Simulation summary

WZr4C5 [R-3m, no. 166] (+3% uniaxial strain along [0001]) was studied in r2SCAN, where its density of states within about 0.2 eV of the Fermi level equals 0.190 states/eV per atom.
Within PBE, Al2Zr [Fddd, no. 70] is found to have a density of states within about 0.2 eV of the Fermi level of 0.831 states/eV per atom.
Mn2BaSb2 [I4/mmm, no. 139] (+2.4% uniaxial strain along [110]) was studied in PBEsol (remark: not the ground state), where its density of states within about 0.2 eV of the Fermi level equals 0.875 states/eV per atom, its spin polarisation near the Fermi level equals -44.03 %, its largest spin moment on one atom equals 3.402 μB, its energy relative to the unstrained cell equals 2.143 meV/atom and its uniaxial stress, positive in tension equals 1.167 GPa. When Mn2BaSb2 (I4/mmm) is measured, the ordered moment is 3.83 μB (for Mn, at 6 K, by neutron diffraction, on a single crystal).
Within LDA, MoVTiSi6 [P2, no. 3] is found to have a density of states within about 0.2 eV of the Fermi level of 0.396 states/eV per atom.
beta-ZrSi [Cmcm, no. 63] was studied in r2SCAN, where its density of states within about 0.2 eV of the Fermi level equals 0.269 states/eV per atom, its mean Fermi velocity equals 5.143 10⁵ m/s, its shear modulus (Hill average) equals 96.57 GPa, its Young's modulus (Hill average) equals 238.3 GPa, its energy relative to the Pnma structure equals 1.20 meV/atom and its Poisson's ratio (Hill average) equals 0.234.
AgGaV2O6 [P4/mmm] (on the lattice of AgInV2O6) was studied in PBE, where its density of states within about 0.2 eV of the Fermi level equals 0.303 states/eV per atom.
Within PBE, SnGe3 [R3m, no. 160] (+1% uniaxial strain along [0001]) is found to have a density of states within about 0.2 eV of the Fermi level of 0.085 states/eV per atom, an energy relative to the unstrained cell of 0.814 meV/atom and a uniaxial stress, positive in tension of 0.979 GPa.
Co3Ru3TiTa [P4mm, no. 99] (-2% biaxial strain in the (001) plane) was studied in SCAN, where its density of states within about 0.2 eV of the Fermi level equals 1.086 states/eV per atom.
Within PBEsol, PbSn4Ge3 [Pm, no. 6] (+1.5% shear strain between [010] and [001]) is found to have a density of states within about 0.2 eV of the Fermi level of 0.111 states/eV per atom, an energy relative to the unstrained cell of 0.360 meV/atom and a shear stress of 0.247 GPa.
Within PBEsol, WTiCN [R3m, no. 160] is found to have a density of states within about 0.2 eV of the Fermi level of 0.338 states/eV per atom and a mean Fermi velocity of 6.220 10⁵ m/s.
Within PBE, VTiO4 [I-4m2, no. 119] (+3.6% biaxial strain in the (001) plane) is found to have a density of states within about 0.2 eV of the Fermi level of 0.603 states/eV per atom, a spin polarisation near the Fermi level of 94.92 %, a largest spin moment on one atom of 0.964 μB, an energy relative to the unstrained cell of 24.46 meV/atom and a mean in-plane stress, positive in tension of 9.734 GPa.
Within LAK, Sn4GeSi3 [Pm, no. 6] is found to have a density of states within about 0.2 eV of the Fermi level of 0.037 states/eV per atom.
B20 MnSi [P213] (-2.4% biaxial strain in the (001) plane, other dimensions held) was studied in PBE, where its density of states within about 0.2 eV of the Fermi level equals 0.660 states/eV per atom, its spin polarisation near the Fermi level equals -33.52 % and its largest spin moment on one atom equals 0.924 μB. Measurements on unstrained MnSi (cubic B20, P213) find an ordered moment of 0.4 μB (for Mn, 0 K).
FeSbAsS [P4/nmm] was studied in LDA, where its density of states within about 0.2 eV of the Fermi level equals 0.755 states/eV per atom, its spin polarisation near the Fermi level equals -47.78 % and its largest spin moment on one atom equals 1.702 μB.
Within LDA+SOC, Al3N2P [P3m1, no. 156] is found to have a density of states within about 0.2 eV of the Fermi level of 0.115 states/eV per atom.
Within PBE, Sn4Ni3 [C2/m, no. 12] (+0.5% uniaxial strain along [010]) is found to have a density of states within about 0.2 eV of the Fermi level of 0.445 states/eV per atom, an energy relative to the unstrained cell of 0.130 meV/atom and a uniaxial stress, positive in tension of 0.477 GPa.
Within PBEsol, InAuSr4N2 [Amm2, no. 38] (+3.6% uniaxial strain along [100], other dimensions held) is found to have a density of states within about 0.2 eV of the Fermi level of 0.259 states/eV per atom, an energy relative to the unstrained cell of 8.744 meV/atom and a uniaxial stress, positive in tension of 3.146 GPa.
Within PBE, Ca2N [R-3m, no. 166] is found to have a density of states within about 0.2 eV of the Fermi level of 0.303 states/eV per atom, a mean Fermi velocity of 4.597 10⁵ m/s, a Drude plasma energy (mean over directions) of 2.648 eV, a Drude plasma energy (in the basal plane) of 3.174 eV, a Drude plasma energy (along c) of 0.941 eV and a resistivity times mean free path, ρλ (mean over directions) of 32.30 10⁻¹⁶ Ω m². In experiments on Ca2N (R-3m), the plasma energy is 2.78 eV (Drude-Lorentz fit to reflectivity).
Within SCAN, Cu2Ir [P-3m1, no. 164] (-4.5% biaxial strain in the (0001) plane, other dimensions held) is found to have a density of states within about 0.2 eV of the Fermi level of 0.537 states/eV per atom.
Nb2Si3C5 [R3m, no. 160] (+1% uniaxial strain along [0001]) was studied in PBEsol, where its density of states within about 0.2 eV of the Fermi level equals 0.394 states/eV per atom, its energy relative to the unstrained cell equals 1.227 meV/atom and its uniaxial stress, positive in tension equals 3.282 GPa.
Within PBE, Ag5InSnSb [Pmm2] (-3% biaxial strain in the (001) plane) is found to have a density of states within about 0.2 eV of the Fermi level of 0.311 states/eV per atom.
MnFe2Pd3 [P2/m] (on the lattice of MnFe2Ni3) was studied in r2SCAN, where its density of states within about 0.2 eV of the Fermi level equals 0.407 states/eV per atom, its spin polarisation near the Fermi level equals -45.22 % and its largest spin moment on one atom equals 3.687 μB.
Within WC, Zr2VNb2N5 [R3m] (remark: doubtful) is found to have a density of states within about 0.2 eV of the Fermi level of 0.531 states/eV per atom.
Nb2CS [P63/mmc, no. 194] (on the lattice of Zr2CS) was studied in PBE, where its density of states within about 0.2 eV of the Fermi level equals 0.480 states/eV per atom.
CoRuSi2 [P4/mmm, no. 123] (at 3 GPa) was studied in r2SCAN, where its density of states within about 0.2 eV of the Fermi level equals 0.418 states/eV per atom.
AlSb [Pm-3m] was studied in PBEsol, where its density of states within about 0.2 eV of the Fermi level equals 0.519 states/eV per atom.
TiZrHf2N4 [P2/m, no. 10] (-1.5% biaxial strain in the (001) plane) was studied in PBE, where its density of states within about 0.2 eV of the Fermi level equals 0.376 states/eV per atom.
Within r2SCAN, NbMoCN [P4/mmm, no. 123] is found to have a density of states within about 0.2 eV of the Fermi level of 0.541 states/eV per atom and a mean Fermi velocity of 6.311 10⁵ m/s.
Within PBE, GaBSb2 [R3m, no. 160] (remark: doubtful) is found to have a density of states within about 0.2 eV of the Fermi level of 0.056 states/eV per atom.
Within PW91, TiTaC2 [R-3m, no. 166] (+2.4% uniaxial strain along [1-100]) is found to have a density of states within about 0.2 eV of the Fermi level of 0.304 states/eV per atom and a mean Fermi velocity of 6.455 10⁵ m/s.
Within LAK, MgZnGeSb2 [P-6m2] is found to have a density of states within about 0.2 eV of the Fermi level of 0.335 states/eV per atom.
Within PBE+D3(BJ), MgLi4 [C2/m, no. 12] (+3% biaxial strain in the (001) plane) is found to have a density of states within about 0.2 eV of the Fermi level of 0.501 states/eV per atom.